DFT results

At the PET-OMat-S (machine-learned potential) level, Ta5NbN6 in Imm2, #44 (biaxially strained by +0.8% in the (001) plane) shows an E_strain of 2.728 meV per atom and a mean in-plane stress σ_∥ (positive = tensile) of 4.669 GPa. According to r2SCAN+rVV10, KNa2SbCl6 in P4/m, #83 has a CBM effective mass of 0.25 m_e. At the PBE+D3(BJ) level, B1 barium monoselenide (at 1.5 GPa) shows a hole effective mass m_h* harmonically averaged over directions of 0.450 m_e. At the PBE+D3(BJ) level, monoclinic caustic soda in P21/m, #11 (-3% strain applied along the [100] axis) shows an average ε_∞ of 2.336 and a directionally averaged long-wavelength refractive index of 1.528. When unstrained NaOH (orthorhombic, Cmcm) is measured, the refractive index is 1.47 (at 589 nm, middle principal value). At the revPBE level, MoSi2-type Au2Al in I4/mmm, #139 (-3% strain applied along the [001] axis) shows a mean density of states in a window of roughly ±0.2 eV centred on E_F of 0.257 states/eV per atom and an average electron speed at the Fermi level of 11.14 10⁵ m/s. According to r2SCANh, TiWO5 in Pm has a computed band gap of 2.41 eV. At the PET-OMAD-S+D3(BJ) (machine-learned potential) level, ordered Hf0.5Zr0.5Cl4 in P2, #3 shows an incompressibility of 14 GPa. According to PBEsol, shandite Co3Sn2S2 (biaxially strained by -1% in the (0001) plane) has a max. atomic spin moment m_s of 0.343 μ_B. Experimentally, unstrained Co3Sn2S2 (rhombohedral shandite, R-3m) has an ordered moment of 0.28 μB (single crystal, for Co, 8 K, elastic neutron scattering). According to PBE, ordered SrZr0.5Ti0.5O3 in P4mm, #99 (remark: doubtful: it includes the strain energy of another functional's geometry) has a heat of formation of -3.18 eV/atom. According to PET-OMat-S (machine-learned potential), InGaO3 in R-3 (-0.5% uniaxial strain along [1-100]) has a V/N of 11.6 Å³/atom. When unstrained InGaO3 (P63/mmc) is measured, the volume is 11.42 Å³/atom (diffraction). At the SevenNet-l3i5 (machine-learned potential) level, Ca3MnO4 in P4/mmm, #123 (remark: not the ground state) shows a Voigt–Reuss–Hill shear modulus of 65.75 GPa, an aggregate Young's modulus Y (VRH) of 164.8 GPa, a single-crystal elastic constant C11 of 201.5 GPa, a single-crystal elastic constant C12 of 70.02 GPa, a single-crystal elastic constant C13 of 67.37 GPa and a single-crystal elastic constant C33 of 191.1 GPa. According to PBE, V3S4 in P63/m (+1.6% uniaxial strain along [11-20], other dimensions held) has a mean density of states in a window of roughly ±0.4 eV centred on E_F of 0.624 states/eV per atom, an E_strain of 1.664 meV per atom and a uniaxial stress (+ tensile, − compressive) of 2.100 GPa. According to PET-MAD-S 1.6 (machine-learned potential), Al3B5As8 in Cm, #8 (+2% (010) biaxial strain, out-of-plane dimension fixed) has an E_strain of 9.612 meV per atom and a mean in-plane stress σ_∥ (positive = tensile) of 4.185 GPa. According to PBE, barium plumbate in Imma, #74 has a V/N of 16.4 Å³/atom. Experimentally, it has a volume of 15.44 Å³/atom (diffraction). According to LDA, a nanosheet of tin(IV) sulfide has a mean distance to the closest neighbouring atom of 2.592 Å, a geometric thickness (center to center of the outermost atoms) of 3.194 Å, a unit-cell parameter a of 3.537 Å and a mean distance d_avg of the 6 nearest atoms from the Sn site of 2.592 Å. At the PBEsol level, YAgOTe in P3m1, #156 shows a mean density of states in a window of roughly ±0.2 eV centred on E_F of 0.298 states/eV per atom and an average electron speed at the Fermi level of 3.106 10⁵ m/s.